trigonal Ga₆P₂NAs₃ (P31m) was studied in DFT (r2SCAN) (remark: doubtful: the gap is so narrow that the bands may be inverted), where its hole effective mass (harmonic mean over directions) equals 0.175 m_0.

Within DFT (PBE), the face-centered cubic cobalt(110) surface (film thickness 15.0 Å) is found to have a N(EF) of 1.157 states/eV per atom, a spin polarization P close to the Fermi level of -74.71 % and a highest spin moment of any atom of 1.891 μB.

Within DFT (r2SCAN), a (112̄0) thin film of GaAlSbBi (approximately 9 Å thick, indexed in the ordered unit cell, with As on the outermost Bi sites) is found to have an electron affinity (EA) of 4.0 eV.

Within DFT (r2SCAN), the (110) surface plane of cubic lanthanum hexaboride (LaB₆) (Pm3̄m) (film thickness 5.8 Å) is found to have an E_vac − EF of 4.9 eV. When the (110) surface of LaB6 (Pm-3m) is measured, the work function is 2.65 eV (single crystal, (110) face, 300 K, field-emission retarding potential).

Within DFT (LDA), rhombohedral ordered Al₁.₅In₀.₅O₃ (R3) is found to have a total (electronic + ionic) dielectric constant of 11.

An ultrathin sheet of 2H-tungsten ditelluride (2-layer) was studied in DFT (LDA), where its electron affinity (EA) equals 3.9 eV.

Within CHGNet 0.3.0 (machine-learned potential), the (001) surface plane of monoclinic chromium(II) fluoride (CrF₂) (P2₁/c) (film thickness 9.4 Å) is found to have a surface energy per unit area of 0.5 J m⁻².

A sheet of In2TeSe (R3m) (3 layers) was studied in PBEsol+D3 (remark: doubtful), where its VBM depth below vacuum equals 4.9 eV.

Within SCAN, monoclinic In₅GaP₃As₃ (Cm) is found to have an enthalpy of mixing ΔH_mix from the Cm end members In₂PAs and Ga₂PAs of 11.45 meV/atom.

Within DFT (PBEsol), the rhombohedral RhCo(101̄0) surface (R3̄m) (film thickness 4.6 Å) is found to have an E_vac − EF of 4.6 eV.

An ultrathin sheet of tetragonal CuSnO₂ (P4mm) (3-layer) was studied in LDA+U, where its theoretical band gap Eg equals 0.0 eV.

Within r2SCAN+rVV10, the (010) surface of CuSe2 (Pnnm) (18.7 Å film) is found to have an E_vac − EF of 5.3 eV.

CdGeCl6 (R3) was studied in PBE+D3(BJ) (remark: doubtful), where its hole effective mass (harmonic mean over directions) equals 2.895 m_0.

Within MACE-MPA-0 (machine-learned potential), cubic YRuBi (F4̄3m) is found to have an enthalpy of formation of -0.2 eV/atom.

An In substitutional on Zn (In_Zn) (site 2 of 2) in tetragonal ordered Mg₀.₂₅Zn₀.₇₅O (I4̄2m) (1 out of 12) was studied in PBE+D3, where its substitution energy E_sub equals 0.9 eV.

Within DFT (PBE), the trigonal Al₂GaP₂As(112̄0) surface (P3m1) (film thickness 3.9 Å) is found to have a surface energy per unit area of 0.6 J m⁻².

Ni2Cu3 (Immm) was studied in optB88-vdW, where its theoretical band gap Eg equals 0.0 eV.

Within rSCAN, cubic KLaHfTiO₆ (F4̄3m) is found to have an atomic volume of 13 Å^3/atom.

An In substitutional on Pb (In_Pb) in orthorhombic PbSnTe₂ (Pmma) (doped with 12.5% indium) was studied in DFT (PBEsol), where its density of electronic states g(E) within roughly 0.4 eV on either side of the Fermi level equals 0.196 states/eV per atom.

Within DFT (LDA), rhombohedral Ti₇C₃N₄ (R3m) (remark: doubtful: it includes the strain energy of another functional's geometry) is found to have an enthalpy of formation of -1.7 eV/atom.

the monoclinic Mg₂Ti₃O₈(100) surface (C2/m) (film thickness 9.7 Å) was studied in DFT (PBE), where its VBM depth below vacuum equals 6.1 eV.

the rhombohedral ordered Mg₀.₅Zn₀.₅Te(112̄0) surface (R3m) (film thickness 6.6 Å) was studied in DFT (r2SCAN), where its mean NN distance equals 2.643 Å, its vertical distance between the film's topmost and bottommost nuclei equals 4.887 Å and its minimum atomic pair distance r_min equals 2.580 Å.

Within WC, CuAu-type NiPt is found to have a net spin moment of 0.5 μ_B/atom. Measurements on Ni0.5Pt0.5 (alloy, Fm-3m) find a saturation moment per atom of 0.22 μB (average moment per atom).

the trigonal ordered Mg₀.₅Zn₀.₅Se(112̄0) surface (P3m1) (film thickness 8.3 Å) was studied in PET-MAD-S 1.6 (machine-learned potential), where its surface energy per unit area equals 0.4 J m⁻².